{"compound": "HfRu2As2", "space_group": "I4/mmm", "method": "HSE06", "volume [Å³/atom]": 16.1}
{"compound": "Mg5HgS2Te4", "space_group": "P3m1", "method": "PET-OMat-S (machine-learned potential)", "volume [Å³/atom]": 30.8}
{"compound": "BAl2N3", "space_group": "Imm2", "method": "r2SCAN+D3(BJ)-ATM", "volume [Å³/atom]": 8.8}
{"compound": "La2Ru2GeSi", "space_group": "P4mm", "system": "P = 4 GPa", "method": "r²SCAN", "volume [Å³/atom]": 20.8}
{"compound": "SrLa", "space_group": "P-6m2", "method": "LDA", "volume [Å³/atom]": 39.1}
{"compound": "RbCeS2", "space_group": "R-3m", "system": "-1.2% uniaxial strain along [1-100]", "method": "MACE-MPA-0 (machine-learned potential)", "volume [Å³/atom]": 29.8, "experiment": "unstrained RbCeS2 (R-3m): volume = 29.77 Å³/atom (293 K, diffraction)"}
{"compound": "In3AlP2As2", "space_group": "P3m1", "method": "PBEsol", "volume [Å³/atom]": 25.4}
{"compound": "A15 V3Pt", "system": "under uniaxial strain of +1.5% in the [110] direction", "method": "r2SCAN+SOC", "volume [Å³/atom]": 13.7, "experiment": "unstrained V3Pt (Pm-3n): volume = 13.89 Å³/atom (diffraction)"}